DFT results

Q: What does DFT-PBE give for rock-salt BaO (Fm-3m)?
A: The calculated minimum direct band gap is 2.10 eV.
In the lab, BaO (Fm-3m) shows a smallest direct gap of 3.98 eV (NaCl type, single crystal, 2 K, direct gap at X point).

Task: estimate the RPBE result for LiYbW2O8 (P2/c, no. 13).
Answer: local spin moment on Yb 0.79 μ_B

Task: estimate the r²SCAN0 result for orthorhombic plumbous chloride (geometry from r2SCAN plus rVV10 nonlocal correlation).
Answer: calculated VBM–CBM gap 5.81 eV
In the lab, it shows a band gap of 4.86 eV (probably a direct gap, at an unstated temperature, from optical spectra, on microcrystals embedded in NaCl).

Q: What does RPBE give for skutterudite rhodium triantimonide?
A: The elastic constant C33 is 161 GPa, the elastic constant C44 is 44.1 GPa and the elastic constant C66 is 44.1 GPa.

Q: What does rev-vdW-DF2 give for matlockite-type barium chlorofluoride (P4/nmm, no. 129)?
A: The formation energy per atom is -3.49 eV per atom.

Q: What does HSEsol give for CdO (Fm-3m)?
A: The mean atomic volume is 12.6 Å³/atom.
Measurements on it find a volume of 12.95 Å³/atom (diffraction).

Q: What does r²SCAN with independent particles and HSE06's gap, where absorption reaches 1 per μm give for karrooite (MgTi2O5) (Cmcm) (on the r2SCAN structure) (remark: by direct transitions alone, 0.14 eV above the indirect gap)?
A: The calculated optical band gap is 4.62 eV.
Experimentally, MgTi2O5 (Cmcm) has a band gap of 3.6 eV (298 K).

Task: estimate the DFT-PBEsol result for NbFeSb (F-43m).
Answer: mean atomic volume 17.0 Å³/atom

Q: What does RPBE give for CoNb2O6 (cobalt(II) niobate) (Pbcn, no. 60)?
A: The static k value is 35.0.
Experiment gives it a static permittivity of 18.4 (298 K, component 11, at 5-500 kHz).

Task: estimate the rVV10 result for K3Cr2P3S12 (P2_1/c, no. 14) (remark: it relaxed far from the starting structure).
Answer: formation energy per atom -0.73 eV per atom

Task: estimate the DFT-r2SCAN result for InPS4 (I-4).
Answer: calculated VBM–CBM gap 2.85 eV
In experiments on it, the band gap is 3.44 eV.

Task: estimate the RPBE result for SrIn2As2 (P6_3/mmc, no. 194).
Answer: calculated VBM–CBM gap 0.00 eV